First-principles data

Within r2SCAN+U, FeMg₆O₈ [Fm3̄m, cubic] is found to have a phonon cut-off frequency ν_max of 693 1/cm, a frequency of the highest longitudinal optical (LO) mode at the Γ point of 692 1/cm, a ⟨ω_ph⟩ of 410 1/cm, a Debye temp. (from avg. phonon frequency) of 786 K, a largest phonon band gap of 0 1/cm and a zero-point energy of 76.2 meV per atom.

Within r2SCAN+rVV10, Ag₂CsI₃ [Pnma, orthorhombic] is found to have a phonon cut-off frequency ν_max of 149 1/cm, a frequency of the highest longitudinal optical (LO) mode at the Γ point of 149 1/cm, a ⟨ω_ph⟩ of 67 1/cm, a Debye temp. (from avg. phonon frequency) of 129 K, a largest phonon band gap of 6 1/cm and a zero-point energy of 12.5 meV per atom.

La₂MoO₈Si [P2₁/c, monoclinic] was studied in r²SCAN, where its phonon cut-off frequency ν_max equals 985 1/cm, its frequency of the highest longitudinal optical (LO) mode at the Γ point equals 985 1/cm, its ⟨ω_ph⟩ equals 387 1/cm, its Debye temp. (from avg. phonon frequency) equals 743 K, its largest phonon band gap equals 213 1/cm and its zero-point energy equals 72.0 meV per atom.

Within r²SCAN, AgCa₃S₈Y₃ [R3̄m, rhombohedral] is found to have a phonon cut-off frequency ν_max of 344 1/cm, a frequency of the highest longitudinal optical (LO) mode at the Γ point of 344 1/cm, a ⟨ω_ph⟩ of 179 1/cm, a Debye temp. (from avg. phonon frequency) of 344 K, a largest phonon band gap of 0 1/cm and a zero-point energy of 33.4 meV per atom.

Within r2SCAN+rVV10, PrOBr [P4/nmm] is found to have a phonon cut-off frequency ν_max of 549 1/cm, a frequency of the highest longitudinal optical (LO) mode at the Γ point of 541 1/cm, a ⟨ω_ph⟩ of 218 1/cm, a Debye temp. (from avg. phonon frequency) of 419 K, a largest phonon band gap of 116 1/cm and a zero-point energy of 40.6 meV per atom.

Within r²SCAN, chalcopyrite As₂BeGe is found to have a phonon cut-off frequency ν_max of 546 1/cm, a frequency of the highest longitudinal optical (LO) mode at the Γ point of 546 1/cm, a ⟨ω_ph⟩ of 264 1/cm, a Debye temp. (from avg. phonon frequency) of 506 K, a largest phonon band gap of 194 1/cm and a zero-point energy of 49.1 meV per atom.

BaInVF6 [P3m1] was studied in r2SCAN+U, where its phonon cut-off frequency ν_max equals 569 1/cm, its frequency of the highest longitudinal optical (LO) mode at the Γ point equals 569 1/cm, its ⟨ω_ph⟩ equals 214 1/cm, its Debye temp. (from avg. phonon frequency) equals 410 K, its largest phonon band gap equals 63 1/cm and its zero-point energy equals 39.7 meV per atom.

Within r²SCAN, Al₂CO [Pna2₁, orthorhombic] is found to have a phonon cut-off frequency ν_max of 960 1/cm, a frequency of the highest longitudinal optical (LO) mode at the Γ point of 960 1/cm, a ⟨ω_ph⟩ of 476 1/cm, a Debye temp. (from avg. phonon frequency) of 914 K, a largest phonon band gap of 114 1/cm and a zero-point energy of 88.6 meV per atom.

Within r2SCAN+U, Ni₂O₄Si spinel is found to have a phonon cut-off frequency ν_max of 945 1/cm, a frequency of the highest longitudinal optical (LO) mode at the Γ point of 934 1/cm, a ⟨ω_ph⟩ of 440 1/cm, a Debye temp. (from avg. phonon frequency) of 844 K, a largest phonon band gap of 204 1/cm and a zero-point energy of 81.8 meV per atom. In the lab, it shows a Debye temperature of 708 K (single crystal, from elastic constants, mean sound speed from measured single-crystal elastic constants).

Within r²SCAN, CdMg₁₄O₁₆Zn [P4/mmm, tetragonal] is found to have a phonon cut-off frequency ν_max of 721 1/cm, a frequency of the highest longitudinal optical (LO) mode at the Γ point of 709 1/cm, a ⟨ω_ph⟩ of 374 1/cm, a Debye temp. (from avg. phonon frequency) of 717 K, a largest phonon band gap of 23 1/cm and a zero-point energy of 69.5 meV per atom.

CdHgTe₂ [Cm, monoclinic] was studied in r2SCAN+rVV10, where its phonon cut-off frequency ν_max equals 158 1/cm, its frequency of the highest longitudinal optical (LO) mode at the Γ point equals 158 1/cm, its ⟨ω_ph⟩ equals 92 1/cm, its Debye temp. (from avg. phonon frequency) equals 177 K, its largest phonon band gap equals 7 1/cm and its zero-point energy equals 17.1 meV per atom.

Within r²SCAN, Ag₃MnS₄ [I4̄2m, tetragonal] is found to have a phonon cut-off frequency ν_max of 407 1/cm, a ⟨ω_ph⟩ of 166 1/cm, a Debye temp. (from avg. phonon frequency) of 318 K, a largest phonon band gap of 103 1/cm, a zero-point energy of 30.8 meV per atom and a constant-volume specific heat capacity at 298 K of 0.366 kJ/(kg K).